First-principles data

With RPBE, we obtain for a sheet of BiSbTe3 (remark: doubtful) an ionization energy of 5.16 eV.

With r2SCAN meta-GGA, we obtain for chalcopyrite As2GeZn [I-42d] (+4.5% (001) biaxial strain) an E(ε) − E(0) of 28.74 meV per atom and an average in-plane stress (σ_xx + σ_yy)/2 (tensile > 0) of 4.264 GPa.

Calculations on Mg3HgSTe3 [P3m1] with PET-OMat-S (machine-learned potential) yield a Voigt–Reuss–Hill shear modulus of 12.80 GPa, a modulus of elasticity (Hill average) of 34.41 GPa, an elastic stiffness coefficient c11 of 54.79 GPa, an elastic stiffness coefficient c12 of 30.07 GPa, an elastic stiffness coefficient c13 of 26.19 GPa and an elastic stiffness coefficient c33 of 57.17 GPa.

Calculations on S4Se4TiV3 [P-6m2] with PBE+D3(BJ) yield a volumetric mass density of 4.864 g cm⁻³, a ⟨d_NN⟩ of 2.423 Å, a cell length a of 3.259 Å, a lattice parameter c of 23.93 Å and an average distance from the Ti site to its 6 nearest neighbors of 2.416 Å.

Calculations on AlGa2InO6 [Cm] (-0.8% (001) biaxial strain) with MACE-MPA-0 (machine-learned potential) yield an E(ε) − E(0) of 1.321 meV per atom and an average in-plane stress (σ_xx + σ_yy)/2 (tensile > 0) of -2.302 GPa.

With MACE-MPA-0 (machine-learned potential), we obtain for PdCr2RuP4 [P-3m1] a bulk modulus B of 172 GPa.

With GGA-PBE, we obtain for cubic F6MgZr (20 GPa) a lowest q = 0 optical phonon frequency ν_opt (minus sign if imaginary) of -151.2 cm^-1 and a mean high-frequency relative permittivity of 2.068.

Calculations on Ir5NiTi4 [P4/mmm] with GGA-PBE (remark: doubtful) yield a total magnetic moment per atom of 0.02 μB/atom.

With r2SCAN meta-GGA, we obtain for AlGaO4Zn [R3m] a cell volume per atom of 10.3 Å³ per atom.

Calculations on Mg2O8Ti3 [P6_3mc] with r2SCAN+rVV10 yield a computed direct gap E_g,dir of 3.157 eV.

With GGA-PBE, we obtain for N8Si3Ti3 [P-6] a volumetric mass density of 3.255 g cm⁻³, a ⟨d_NN⟩ of 1.803 Å, a cell length a of 8.093 Å, a lattice parameter c of 3.058 Å and an average distance from the Ti site to its 4 nearest neighbors of 1.910 Å.

With PBE+D3(BJ), we obtain for MoSe6Te2W3 [P3m1] a cell volume per atom of 20.9 Å³ per atom.

Measurements on unstrained BN (P63/mmc) find a volume of 9.04 Å³/atom (diffraction). With rev-vdW-DF2, we obtain for hexagonal BN (-2% (0001) biaxial strain) a cell volume per atom of 8.5 Å³ per atom.

Calculations on Cl2INa3 [P-3m1] with PET-MAD-S 1.6 (machine-learned potential) yield an enthalpy of formation of -1.91 eV per atom.

Experiment gives AsIn (F-43m) a highest zone-centre phonon of 214.8 cm⁻¹. With RPBE, we obtain for cubic AsIn [F-43m] (remark: without LO-TO splitting) a maximum zone-center phonon frequency (no LO-TO splitting) of 192 cm^-1.

Calculations on S9SeSn4V [P3m1] with DFT-LDA yield a total magnetic moment per atom of 0.07 μB/atom.

With PET-OMat-S (machine-learned potential), we obtain for Co3PdPt3 [R3] a bulk modulus B of 171 GPa.

With vdW-DF-cx, we obtain for AlN2P [P-6m2] an electronic DOS in a window of about ±0.2 eV centered on the Fermi energy of 0.379 states/eV per atom.

With BLYP, we obtain for Ge2MoSi2W [Cm] (-2% (010) biaxial strain) an electronic DOS in a window of about ±0.4 eV centered on the Fermi energy of 0.185 states/eV per atom.

Calculations on AsAuK2 [Cmcm] (+2% (001) biaxial strain) with HSE06@PBE yield a computed bandgap of 1.54 eV.

With HSE06@PBE, we obtain for Mg2AsCl [P3m1] (+1.2% biaxial strain in the (0001) plane) a computed direct gap E_g,dir of 2.079 eV.

Calculations on a 2D slab of Se2Sn (in-plane uniaxial ε = +1.2%, ⊥ shortest lattice translation) with PET-OMat-S (machine-learned potential) yield a lowest q = 0 optical phonon frequency ν_opt (minus sign if imaginary) of 103.1 cm^-1.

With rev-vdW-DF2, we obtain for MoSe4Ta [P-6m2] (+2.4% (0001) biaxial strain) a computed bandgap of 0.00 eV.

When unstrained Si (Fd-3m) is measured, the volume is 20.02 Å³/atom (298 K, diffraction). Calculations on beta-tin Si [I4_1/amd] (under uniaxial strain of +3% in the [110] direction) with GGA-PBE yield a cell volume per atom of 15.4 Å³ per atom.

Calculations on CrNbO4 [I-4m2] (-0.5% (110) biaxial strain) with GGA-PBEsol yield an electronic DOS in a window of about ±0.2 eV centered on the Fermi energy of 0.141 states/eV per atom, a DOS spin polarization near E_F of 69.42 %, an E(ε) − E(0) of 0.425 meV per atom and an average in-plane stress (σ_xx + σ_yy)/2 (tensile > 0) of -1.004 GPa.

When unstrained NY (Fm-3m) is measured, the band gap is 1.5 eV. Calculations on B1 NY (under uniaxial strain of +1.6% in the [110] direction, other dimensions fixed) with GGA-PBE yield a computed bandgap of 0.20 eV.

With DFT-LDA, we obtain for ordered Ga0.75Al0.25Sb [R3m] (+3.38% [0001]/[1-100] shear strain) an E(ε) − E(0) of 2.916 meV per atom and a shear stress σ_s of 0.992 GPa.

When ScF3 (Pm-3m) is measured, the highest zone-centre phonon is 520 cm⁻¹ (powder, infrared absorption band). With GGA-PBE, we obtain for ScF3 [R-3c] (remark: without LO-TO splitting) a maximum zone-center phonon frequency (no LO-TO splitting) of 618 cm^-1.

With rev-vdW-DF2, we obtain for GeBi2Sb2Te7 [P-3m1] (+3% uniaxial strain along [11-20]) a mean transverse normal strain of -0.965 %.

Calculations on a 2D slab of H2MnO2 (+1% in-plane biaxial strain) with r2SCAN meta-GGA yield a maximum site-projected spin moment of 4.574 Bohr magnetons, an E(ε) − E(0) of 0.987 meV per atom and a mean in-plane stress (σ_xx + σ_yy)/2 (negative in compression) of 0.839 N/m.

Calculations on CInSnV [P3m1] (0.5 GPa) with GGA-PBE yield a cell volume per atom of 19.8 Å³ per atom.

Calculations on CuMnO2 [P-1] (+3% uniaxial strain along [001]) with SevenNet-0 (machine-learned potential) yield an E(ε) − E(0) of 4.526 meV per atom and a uniaxial stress (+ tensile, − compressive) of 4.764 GPa.